Computed values

* mercury zinc sulfide Hg₂ZnS₃ in C2: PBE average distance from the S site to its first coordination shell 2.385 angstrom
* NbMoCSi in P3m1, P3m1 order with 57% unlike pairs: LDA (remark: doubtful: it includes the strain energy of another functional's geometry) relative energy taking the P3m1 atomic ordering with 14% unlike-species pairs as zero -1.432 meV atom⁻¹
* In3NSb2 in P3m1: LAK average DOS within approximately ±0.2 eV of the Fermi level 0.196 states/eV per atom
* TiMo₃CN₃ in P3m1, (0001)-plane biaxial strain: -0.8%: PBEsol average DOS within approximately ±0.2 eV of the Fermi level 0.296 states/eV per atom, energy relative to the unstrained structure 3.050 meV atom⁻¹, half-trace of the in-plane stress tensor (compression negative) -6.153 GPa
* CO₂ in P3₁21: PBEsol density ρ 3.397 g/cm³, mean distance to the closest neighbouring atom 1.394 angstrom, unit cell dimension a 4.028 angstrom, cell parameter along the c axis 4.593 angstrom, mean C-site bond distance (CN = 4) 1.396 angstrom [measured: CO2 (cubic, Pa-3): density 1.56 g/cm³ (194 K)]
* Mn₂NiCu intermetallic in R3m, sheared by +3.6% between the [0001] and [112̄0] axes: MACE-MPA-0 (machine-learned potential) energy relative to the unstrained structure 2.712 meV atom⁻¹, shearing stress 2.158 GPa
* BaK₃ intermetallic in Fm3̄m: SevenNet-l3i5 (machine-learned potential) volume 72 Å³/atom
* indium copper oxide InCu₇O₄ in C2/m, (001)-plane biaxial strain: +3.6%: mBJ (remark: doubtful) conduction-band effective mass 0.57 mₑ
* SrSc2TiO6 in R32: r2SCAN (remark: doubtful) direction-averaged hole mass m_h (harmonic mean) 1.624 mₑ
* strontium silver silicide SrAg₂Si₂ in I4/mmm, P = 2 GPa: LDA volume 19 Å³/atom [measured: SrAg2Si2 (I4/mmm) at ambient pressure: volume 20.11 Å³/atom (diffraction)]
* ordered AlSe₀.₇₅S₀.₂₅ in P3m1: PBE0@PBE theoretical band gap 2.5 eV
* ordered CdS₀.₈Se₀.₂ in R3m, (101̄0)-plane biaxial strain: -0.8%: PBEsol (remark: doubtful: the differences between the cells may be largely numerical noise or rounding) conduction-band effective mass 0.10 mₑ
* mercury manganese sulfide HgMnS₂ in P3m1: MACE-MPA-0 (machine-learned potential) second-order elastic constant C44 12.91 GPa
* Cs₂CdSnBr₅Cl in Amm2, P = 2 GPa: SevenNet-0 (machine-learned potential) volume 35 Å³/atom
* cobalt germanide CoGe in Pm3̄m: SevenNet-l3i5 (machine-learned potential) K_0 190 GPa
* calcium cadmium chloride CaCdCl₄, two-dimensional crystal, uniaxially strained in-plane by +3%, normal to a shortest lattice vector: PBE energy relative to the unstrained structure 2.204 meV atom⁻¹, uniaxial stress (tension positive) 0.648 N/m